Simulation summary

HfMgPd2 in No. 194 by r2SCAN -> lattice parameter a 4.361 Å, lattice parameter c 8.544 Å
B1 BaO, Si_O center, 12.5% Si by r2SCAN -> calculated largest spacing between adjacent energy levels near the Fermi level 0.426 eV, calculated HOMO-LUMO gap 0.000 eV; vs expt.: undoped BaO (rocksalt, Fm-3m): band gap = 4.0 eV
RhPd12Ag3 in P4/mmm, neutral Ag vacancy (site 2 of 2), 32-atom cell by r2SCAN -> spin polarization near the Fermi level -27.50 %, largest on-site spin moment 1.410 Bohr magnetons
Ir3MgZr2 in No. 123, Pt_Ir center (next to 6 Ir, 4 Mg and 4 Zr), 1 in 12 by r2SCAN -> substitution energy E_sub -0.29 eV
PtSi2(0 0 1) slab in No. 58, 12.5 Å film by HSE06 -> density of states within about 0.2 eV of the Fermi energy 0.402 states/eV per atom
LaSe2 in No. 71 by GW (G0W0@r2SCAN) -> calculated minimum direct band gap 2.196 eV
IrNiY2(1 1 0) slab in No. 225, 4.8 Å film by HSE06 -> calculated band gap Eg 0.00 eV
BiCsO2 in No. 15, Sb_Bi center, 1 in 8 by HSE06 -> calculated largest spacing between adjacent energy levels near the Fermi level 3.275 eV, calculated HOMO-LUMO gap 3.275 eV
GdMn4Cu3O12 in Im-3, neutral Mn-on-Cu antisite, 40-atom cell by r2SCAN -> density of states within about 0.4 eV of the Fermi energy 0.223 states/eV per atom, spin polarization near the Fermi level 20.31 %, total spin moment ms of the cell 49.77 Bohr magnetons, largest on-site spin moment 6.968 Bohr magnetons
Hf3ZrN3 in R3m by HSE12s -> calculated band gap Eg 0.00 eV
InSbTe2 in No. 11, sheet, 1 layer by r2SCAN+rVV10 (remark: doubtful) -> vacuum work function 4.01 eV
NiTa3 in No. 223 by BLYP -> density of states within about 0.4 eV of the Fermi energy 1.010 states/eV per atom
FeRuSi in No. 63, Co_Fe center, 25% Co by PBEsol -> density of states within about 0.4 eV of the Fermi energy 0.912 states/eV per atom, spin polarization near the Fermi level -21.25 %, total spin moment ms of the cell 7.341 Bohr magnetons, largest on-site spin moment 1.903 Bohr magnetons
Pd3Ta in No. 194 by r2SCAN -> mean atomic volume 15.2 Å3/atom; vs expt.: Pd3Ta (I4/mmm): volume = 15.01 Å³/atom (diffraction)
Ca2CoO6Te in No. 14, In_Ca center, 1 in 8 by PBEsol -> substitution energy E_sub 4.31 eV
V2SnO6 in P-31m, neutral Sn interstitial, 27-atom cell, from the pure elements by r2SCAN (remark: doubtful) -> energy of formation 4.88 eV